First-principles data

[PBE0] MnPd2F6 (P-31m): V/N = 13.5 Å^3/atom
[r2SCAN+rVV10] RbSe₂Tl (I4/mcm): V/N = 30.5 Å^3/atom
[r2SCAN+rVV10] Co₄SeTe₃ (Pmm2): V/N = 17.6 Å^3/atom
[HSE06] chalcopyrite Sb₂SiZn: V/N = 27.6 Å^3/atom
[r2SCAN+rVV10] Ba2ThAs2 (R-3m): V/N = 38.8 Å^3/atom
[r²SCAN] CuHf₅Sb₃ (P6₃/mcm): V/N = 20.1 Å^3/atom
[GGA-PBEsol] CuPr₂Sb₄ (P-4m2): V/N = 26.1 Å^3/atom
[r²SCAN] shandite-type Rh₃S₂Tl₂: V/N = 18.8 Å^3/atom
[r2SCAN+U] Ag3NiF6 (P-1): V/N = 13.3 Å^3/atom
[r2SCAN+rVV10] CsRbNi2I6 (P63/mmc): V/N = 35.1 Å^3/atom
[r2SCAN+U] AlF₅Mn (Cmcm): V/N = 12.1 Å^3/atom; vs measured: volume 12.03 Å³/atom (diffraction)
[GGA-PBE] CoCsMnO₄ (I-4): V/N = 19.1 Å^3/atom